First-principles data

| compound | symmetry | system | theory | remark | result | lab value |
|---|---|---|---|---|---|---|
| calcium metavanadate | P-31m, no. 162 | - | r2SCAN0 | - | calculated band gap 4.1 eV | - |
| CsHg2TlTe4 | I222 | - | DFT-PBEsol | - | formation energy -0.3 eV/atom | - |
| C<sub>8</sub>H<sub>18</sub>N<sub>2</sub>O<sub>4</sub> | C2/m, no. 12 | - | PET-OMat-S+D3(BJ) (machine-learned potential) | without LO-TO splitting | highest zone-center phonon frequency 3075 cm-1 | - |
| TaNbPd | P4/nmm, no. 129 | -4.5% equibiaxial strain in (001) | SCAN+rVV10 | - | density of states within about 0.2 eV of the Fermi level 0.685 states/eV per atom | - |
| B2 TiRu | - | - | AM05 | - | volume 14 Å³/atom | volume = 14.47 Å³/atom (diffraction) |
| BaMg<sub>2</sub>Ag<sub>4</sub> | I4/mmm, no. 139 | - | WC | - | density of states within about 0.2 eV of the Fermi level 0.328 states/eV per atom | - |
| barium hexafluoroiridate(IV) | R-3m, no. 166 | - | DFT-r2SCAN | - | lattice constant a 7.486 Å; lattice constant c 7.260 Å; density 6.271 g/cm³; mean distance to the nearest neighbour 2.057 Å | - |
| V<sub>2</sub>TiSi<sub>2</sub>C<sub>5</sub> | P3m1, no. 156 | - | DFT-r2SCAN | - | formation energy -0.1 eV/atom | - |
| BeCd<sub>4</sub>S<sub>5</sub> | I-4, no. 82 | +2.25% equibiaxial strain in (001) | B3PW91 | - | calculated band gap 2.8 eV | - |
| cesium hexafluoroaluminate | I4/m, no. 87 | - | M06-SX | - | calculated smallest direct gap 8.963 eV | - |
| TiMoIr4Ag2 | P-4m2, No. 115 | - | DFT-HSE06 | - | formation energy 0.0 eV/atom | - |
| Pt<sub>2</sub>Si<sub>3</sub> | P6<sub>3</sub>/mmc, no. 194 | - | DFT (LDA) | - | density of states within about 0.2 eV of the Fermi level 0.292 states/eV per atom | - |
| WVS2Se2 | P-6m2, No. 187 | - | rVV10 | - | density of states within about 0.2 eV of the Fermi level 0.404 states/eV per atom; spin polarisation near the Fermi level -53.52 %; shear modulus (Hill average) 31.15 GPa; Young's modulus (Hill average) 77.80 GPa; elastic constant C11 174.2 GPa; elastic constant C12 42.24 GPa | - |
| SnTeSe<sub>4</sub> | C2/m, no. 12 | - | PET-MAD-S 1.6+D3(BJ) (machine-learned potential) | without LO-TO splitting | highest zone-center phonon frequency 247 cm-1 | - |
| UCu<sub>2</sub>Si<sub>2</sub> | P4/nmm, no. 129 | - | mBEEF | - | net magnetic moment 0.5 μB/atom | UCu2Si2 (I4/mmm): saturation moment per atom = 0.31 μB (single crystal, 4.2 K, magnetisation) |
| Zn4STe3 | R3m | - | DFT-PBEsol | - | formation energy -0.4 eV/atom | - |